Computed values

Compound & Space group & Case & Theory & Remark & Result & experiment \\
\hline
MoPt$_{7}$ & P$\bar{6}$m2 & - & WC & - & D(E) averaged from about 0.2 eV below to about 0.2 eV above E$_{F}$ 1.294 states/eV per atom & - \\
β-tridymite SiO$_{2}$ & P6$_{3}$/mmc & sheared by +2.25% between the [11$\bar{2}$0] and [0001] axes & GGA-PBEsol & - & strain-induced change in total energy 1.184 meV per atom; tangential stress 0.987 GPa & - \\
VTi$_{2}$Si$_{2}$C$_{5}$ & P3m1 & using the NbTi$_{2}$Si$_{2}$C$_{5}$ cell parameters & GGA-PBEsol & - & net magnetic moment μ 0.0 μ_B/atom & - \\
Hf$_{5}$Ga$_{6}$ & Cmmm & - & GGA-PBEsol & - & formation energy -0.5 eV/atom & - \\
AlGa4NP4 & R3m & -4.5% biaxial strain in the (0001) plane & PET-OMat-S (machine-learned potential) & - & strain-induced change in total energy 48.20 meV per atom; average in-plane stress (σ$_{xx}$ + σ$_{yy}$)/2 (tensile > 0) -9.710 GPa & - \\
Co$_{2}$Al$_{3}$ & P$\bar{3}$m1 & - & r²SCAN & - & D(E) averaged from about 0.2 eV below to about 0.2 eV above E$_{F}$ 0.759 states/eV per atom & - \\
LiCdInSe3 & Cm & +2% biaxial strain in the (010) plane & HSEsol & - & electron effective mass 0.17 mₑ & - \\
Ba$_{2}$IrO$_{6}$ & Fm$\bar{3}$m & ε$_{biax}$ = +4.5% in the (110) plane & HISS & doubtful: the cells may be in different spin or electronic states, so their differences needn't come from the stated change & D(E) averaged from about 0.2 eV below to about 0.2 eV above E$_{F}$ 0.380 states/eV per atom; strain-induced change in total energy 7.000 meV per atom; average in-plane stress (σ$_{xx}$ + σ$_{yy}$)/2 (tensile > 0) 3.569 GPa & - \\
Y$_{2}$CoCrO$_{6}$ & R$\bar{3}$ & - & HSE & - & m$_{h}$* (harmonic average over directions) 2.247 mₑ; largest local magnetic moment (spin contribution) 2.395 Bohr magnetons & - \\
K2MgCl2I2 & I4/mmm & - & MACE-MPA-0 (machine-learned potential) & - & wavenumber of the lowest-lying optical phonon at the Brillouin zone centre (negative if imaginary) 41.00 cm^-1 & - \\
ordered CoNiGe$_{0.5}$Si$_{0.5}$ & P4mm & - & MACE-MPA-0 (machine-learned potential) & - & formation energy -0.3 eV/atom & - \\
Cs$_{2}$SrTe$_{2}$ & Ibam & - & r²SCAN & - & calculated smallest direct gap 2.818 eV & - \\
orthorhombic BaSi2 & Pnma & at 8 GPa & rMS-RPBEl & - & calculated smallest direct gap 0.755 eV & BaSi2 (Pnma): smallest direct gap = 1.39 eV (film, 500 nm, 295 K, direct absorption edge from photocurrent spectrum) \\
Ni9ZnSb2 & P4/mmm & - & SevenNet-0 (machine-learned potential) & - & wavenumber of the lowest-lying optical phonon at the Brillouin zone centre (negative if imaginary) 68.90 cm^-1 & - \\
In$_{3}$TiSn$_{2}$N$_{2}$ & P3m1 & - & rev-vdW-DF2 & - & D(E) averaged from about 0.2 eV below to about 0.2 eV above E$_{F}$ 0.429 states/eV per atom & - \\
PbZn$_{4}$Se$_{5}$ & I4/mmm & - & DFT-LDA & doubtful: it includes the strain energy of another functional's geometry & formation energy -0.3 eV/atom & - \\